Computed values

* Ca3Ge2Si(BO3)6 (space group P-1): r2SCAN meta-GGA calculated band gap 5.70 eV
* Mn4Co4Rh4SnSb3 (space group P4mm): r2SCAN meta-GGA bulk modulus 179 GPa
* La5RuS4 (space group I4/m): r2SCAN meta-GGA magnetic moment 0.00 μB per atom
* LiHgZn2BS5 (space group P1): r²SCAN+rVV10 density 4.59 g/cm³, energy above competing phases 43 meV/atom, cohesive energy 3.49 eV/atom
* HgZn6O7 (space group P63): r²SCAN+rVV10 bulk modulus 144 GPa
* CuPt7Sn8Te8 (space group P1): r²SCAN+rVV10 formation energy -0.49 eV per atom
* Pd6GaO8 (space group Fm-3m): r2SCAN meta-GGA density 6.70 g/cm³, energy above competing phases 48 meV/atom, cohesive energy 4.12 eV/atom, states at Fermi level 0.42 per eV per atom
* (C16H17ONSe)(C16H17O2N) (space group P1), (010) face: r²SCAN+D4 surface energy 0.10 J/m²
* KAgMgSnO4 (space group P21/c), (11-1) face: r²SCAN+rVV10 surface energy 1.03 J/m²
* ZnAl2GeAs4 (space group I-4): HSE06 hybrid DFT calculated band gap 1.34 eV
* CsGdI4 (space group Pbcm): r2SCAN meta-GGA density 4.55 g/cm³, energy above competing phases 37 meV/atom, cohesive energy 3.29 eV/atom
* Ba16O15(O2) (space group I4/mmm): r2SCAN meta-GGA magnetic moment 0.00 μB per atom
* Cs2GeCl4 (space group Pnma), gap: HSE06: the Bethe-Salpeter equation (on r²SCAN's bands) binding energy of the lowest singlet exciton by the Bethe-Salpeter equation 1.367 eV, height of the first bright exciton above the lowest singlet 0.000 meV, separation of the lowest singlet from the first that isn't dark 0.000 meV, total oscillator strength of the first bright exciton 0.54 per nm³, best-polarised oscillator strength of the first bright exciton 1.6 per nm³, height of the lowest singlet exciton above the lowest triplet 916.2 meV
* pyrite-type OsO2: r2SCAN meta-GGA volume 9.7 Å³ per atom; vs measured: OsO2 (P42/mnm): volume = 10.75 Å³/atom (diffraction)
* LiNbO3-type MgSnO3: HSE06 hybrid DFT calculated least direct gap 4.26 eV
* Rh2AlGe (space group P4/mmm): r2SCAN meta-GGA density 9.25 g/cm³, energy above competing phases 179 meV/atom, cohesive energy 5.27 eV/atom, states at Fermi level 0.41 per eV per atom
* Cu6Si (space group R-3m), (10-14) face: r2SCAN meta-GGA work function 4.49 eV
* arsenopyrite-type RuSbTe (space group P21/c): r²SCAN+rVV10 bulk modulus 120 GPa
* La4O4SeS2 (space group Amm2): r2SCAN meta-GGA density 5.60 g/cm³, energy above competing phases 2 meV/atom, cohesive energy 6.37 eV/atom
* ScHf3Co2 (space group Fd-3m): BEEF-vdW volume 18.1 Å³ per atom
* Rb2MgHfO2F4 (space group P4/mmm): r2SCAN meta-GGA energy above competing phases 79 meV/atom
* Sc3MgC2 (space group P63/mmc): r2SCAN meta-GGA shear modulus 26 GPa, Young's modulus 70 GPa
* SrLaAlTiO6 (space group R3): HSE06 hybrid DFT magnetic moment 0.00 μB per atom
* BaZrSb2 (space group I-42d), (112) face: r²SCAN+rVV10 surface energy 0.53 J/m²